{"formula": "Ca4Zn", "sg": "I4/mmm", "case": "on the lattice of Sr4Zn", "xc": "AM05", "D(E) averaged from about 0.2 eV below to about 0.2 eV above E_F [states/eV per atom]": 1.016}
{"formula": "Ba2MgS2I2", "sg": "I4/mmm", "xc": "HSE06+BSE", "index of refraction n at a wavelength of 589 nm accounting for electron-hole attraction": 2.340}
{"formula": "Mo-Ru-Ni compound MoRu₂Ni", "sg": "P6̄m2", "case": "at 3 gigapascals", "xc": "r²SCAN", "basal-plane ρλ [10⁻¹⁶ Ω m²]": 5.422, "ρ_0 × λ (∥ c) [10⁻¹⁶ Ω m²]": 6.554}
{"formula": "Al₇P₂As₃Sb₂", "sg": "R3m", "xc": "r²SCAN+rVV10", "volume [Å^3/atom]": 24}
{"formula": "copper gallium tungsten oxide CuGaW₂O₆", "sg": "R3", "case": "+1.6% biaxial strain parallel to (0001)", "xc": "AM05", "D(E) averaged from about 0.2 eV below to about 0.2 eV above E_F [states/eV per atom]": 0.545}
{"formula": "magnesium silver tin sulfide MgAg₂SnS₄", "sg": "P4̄2m", "xc": "r²SCAN+D3(BJ)-ATM", "remark": "doubtful", "static dielectric constant ε_0": 8}
{"formula": "Sr-Mg-Zn-Ga compound SrMgZnGa₂", "sg": "I4̄m2", "xc": "r²SCAN", "cell parameter a [angstrom]": 4.399, "unit cell dimension c [angstrom]": 11.31, "mass per unit volume [g/cm3]": 4.804, "average nearest-neighbor distance [angstrom]": 2.765, "shortest center-to-vertex distance in the Sr coordination polyhedron [angstrom]": 3.359, "longest center-to-vertex distance in the Sr coordination polyhedron [angstrom]": 3.583}
{"formula": "KRbLaYTe2S2", "sg": "P2/m", "xc": "LDA", "harmonic mean of the directional hole effective masses [m₀]": 0.364}
{"formula": "Ag₂InBSe₄", "sg": "I4̄", "xc": "MACE-MPA-0 (machine-learned potential)", "G_VRH [GPa]": 14.12, "isotropic Young's modulus in the Voigt–Reuss–Hill (VRH) scheme [GPa]": 38.93, "elastic constant C11 [GPa]": 67.53, "elastic constant C12 [GPa]": 47.02, "elastic constant C13 [GPa]": 46.04, "elastic constant C33 [GPa]": 65.64}
{"formula": "rubidium silver aluminum bromide Rb₂AgAlBr₆", "sg": "Fm3̄m", "xc": "PBEsol", "remark": "without LO-TO splitting", "highest-frequency Γ mode without LO–TO splitting [1/cm]": 272}
{"formula": "rubidium potassium sodium antimonide RbKNaSb", "sg": "P6₃mc", "xc": "PBEsol", "formation enthalpy [eV per atom]": -0.4}
{"formula": "cesium rubidium potassium iodide CsRbK₂I₄", "sg": "P2/m", "case": "at 2 gigapascals", "xc": "PBEsol", "lowest zone-center optical phonon frequency (negative if imaginary) [1/cm]": 15.93, "⟨ε_∞⟩": 3.163, "n_avg (long-wavelength limit, mean over directions)": 1.779}
{"formula": "Ag₃AuTeSe", "sg": "R3", "xc": "revTPSS", "calculated band gap [eV]": 0.3}
{"formula": "lanthanum gold antimonide LaAuSb", "sg": "P3m1", "xc": "r²SCAN", "remark": "without LO-TO splitting", "highest-frequency Γ mode without LO–TO splitting [1/cm]": 155}
{"formula": "h-WO₃", "sg": "P6/mmm", "xc": "HSE12s+SOC", "volume [Å^3/atom]": 15, "measured": "volume = 14.99 Å³/atom (diffraction)"}
{"formula": "rubidium chromium fluoride RbCrF₆", "sg": "R3̄", "case": "-1.2% biaxial strain parallel to (0001)", "xc": "HSE06", "remark": "without LO-TO splitting", "highest-frequency Γ mode without LO–TO splitting [1/cm]": 684}